Q: What does HSE06 give for Cs<sub>4</sub>CdSc<sub>2</sub>Cl<sub>12</sub> (No. 166)?
A: The formation energy from the elements is -2.1 eV atom⁻¹.

Task: estimate the PET-OMat-S (machine-learned potential) result for Mn<sub>5</sub>Fe<sub>2</sub>Pt<sub>3</sub> (No. 123) (remark: doubtful: it relaxed to a cell whose proportions differ from the given one's by over 8%; without LO-TO splitting).
Answer: highest-frequency Γ mode without LO–TO splitting 267 cm-1

Q: What does PBEsol give for ordered MnAl<sub>0.5</sub>Ga<sub>0.5</sub> (No. 123)?
A: The softest optical mode frequency at q = 0 (negative if unstable) is 191.8 cm-1.

Q: What does PBEsol give for L10 CoPt (No. 123) (remark: doubtful)?
A: The magnetocrystalline anisotropy K per atom (K > 0 for an easy axis) is 0.673 meV atom⁻¹ and the K<sub>u</sub> is 8.349 MJ/m³.
As measured, it has a magnetic anisotropy constant of 4.9 MJ/m³.

Q: What does LDA give for CrNi<sub>3</sub> (No. 47) (under biaxial strain of +1% in the (001) plane)?
A: The DOS near E<sub>F</sub> (about ±0.2 eV) is 1.251 states/eV per atom, the average electron speed at the Fermi level is 2.556 10⁵ m/s, the maximum site-projected spin moment is 0.000 μB, the strain energy is 3.470 meV atom⁻¹ and the mean biaxial stress (tension positive) is 5.086 GPa.

Q: What does LDA give for AuInS<sub>2</sub> (No. 84) (remark: doubtful: it relaxed to a cell whose proportions differ from the given one's by over 8%)?
A: The single-crystal elastic constant C13 is 7.80 GPa, the single-crystal elastic constant C33 is 66.18 GPa, the single-crystal elastic constant C44 is 1.68 GPa, the Poisson's ratio (Hill) is 0.362, the longitudinal sound speed in the polycrystalline material is 2.123 km/s and the aggregate shear-wave velocity V<sub>S</sub> is 0.987 km/s.

Q: What does PET-OMat-S+D3(BJ) (machine-learned potential) give for Ba<sub>2</sub>PbZr<sub>3</sub>O<sub>9</sub> (No. 5) (under biaxial strain of +1.2% in the (100) plane)?
A: The strain energy is 3.418 meV atom⁻¹ and the mean biaxial stress (tension positive) is 3.019 GPa.

Task: estimate the r2SCAN result for NaCu<sub>2</sub>VS<sub>4</sub> (No. 111) ([110] axis strained by +2.4%, remaining dimensions unchanged).
Answer: strain energy 2.373 meV atom⁻¹ and uniaxial tensile stress (negative in compression) 1.410 GPa

Q: What does r2SCAN give for PdNi<sub>2</sub> (No. 164)?
A: The net magnetization is 0.6 Bohr magnetons per atom.

Q: What does PBEsol give for Pb<sub>2</sub>ZrSnO<sub>6</sub> (No. 25) (under biaxial strain of +2% in the (001) plane) (remark: doubtful)?
A: The reciprocal of the direction-averaged inverse hole effective mass is 1.709 m_0.

Q: What does PBEsol give for Nb5Ta4Co (P4/mmm)?
A: The lattice parameter a is 3.234 Å, the c is 16.07 Å, the crystallographic density D<sub>x</sub> is 12.32 g/cm^3 and the mean NN distance is 2.776 Å.

Q: What does rev-vdW-DF2 give for LiCaCl<sub>3</sub> (No. 36) (+1.12% shear, axes [001] and [010])?
A: The strain energy is 0.123 meV atom⁻¹ and the σ<sub>shear</sub> is 0.159 GPa.

Task: estimate the r2SCAN result for Pb<sub>3</sub>SnTe<sub>4</sub> (No. 12) (under biaxial strain of +0.5% in the (001) plane).
Answer: m<sub>e</sub>* 0.15 m_0

Task: estimate the PBEsol result for Ti (P6/mmm) (remark: doubtful: the average over energy may be far from the value at the Fermi level itself, and can even change the other way).
Answer: DOS near E<sub>F</sub> (about ±0.2 eV) 0.999 states/eV per atom

Q: What does PET-OMat-S (machine-learned potential) give for Ni<sub>3</sub>Au<sub>2</sub>AgIn<sub>2</sub> (No. 38)?
A: The Hill-averaged shear modulus G<sub>H</sub> is 34.95 GPa, the Young's modulus E in the Hill approximation is 96.08 GPa, the Poisson's ratio (Hill) is 0.374, the longitudinal sound speed in the polycrystalline material is 3.849 km/s, the aggregate shear-wave velocity V<sub>S</sub> is 1.725 km/s and the Θ<sub>D</sub> (elastic) is 229.7 K.

Task: estimate the PBEsol result for L12-ordered CoPt<sub>3</sub> (uniaxial strain ∥ [110]: -0.75%) (remark: doubtful).
Answer: net magnetization 0.7 Bohr magnetons per atom
Experimentally, unstrained Co0.25Pt0.75 (Pm-3m) has a saturation moment per atom of 0.7 μB.

Q: What does PBEsol give for CaPdSe2O6 (C2/c) (remark: doubtful)?
A: The m<sub>e</sub>* is 4.19 m_0.

Task: estimate the r2SCAN result for MoNi<sub>2</sub>Ga (No. 123).
Answer: lattice parameter a 2.677 Å, c 6.914 Å, crystallographic density D<sub>x</sub> 9.486 g/cm^3 and mean NN distance 2.522 Å

Task: estimate the PBEsol result for cubic double perovskite CdWSr2O6 (Fm-3m).
Answer: V/N 14 Å³/atom

Task: estimate the GFN1-xTB (tight binding) result for NbRu<sub>7</sub> (No. 225) (remark: without LO-TO splitting).
Answer: highest-frequency Γ mode without LO–TO splitting 191 cm-1

Q: What does HSE06 give for Mn<sub>3</sub>CoFe<sub>6</sub>Ni<sub>6</sub> (No. 107) (uniaxial strain ∥ [001]: -1.5%)?
A: The DOS near E<sub>F</sub> (about ±0.4 eV) is 0.285 states/eV per atom, the spin polarization ratio near the Fermi energy is -35.65 % and the maximum site-projected spin moment is 3.783 μB.

Task: estimate the MS0 result for La2GeBr2 (P-3m1).
Answer: calculated minimum direct energy gap 0.543 eV

Task: estimate the HSE06 result for CaPt2Au4 (I4/mmm) (+2.4% uniaxial strain along [110]).
Answer: DOS near E<sub>F</sub> (about ±0.2 eV) 0.313 states/eV per atom, strain energy 4.811 meV atom⁻¹ and uniaxial tensile stress (negative in compression) 3.300 GPa

Q: What does r2SCAN give for Cs<sub>2</sub>CrV<sub>2</sub>O<sub>8</sub> (No. 32)?
A: The maximum site-projected spin moment is 1.940 μB.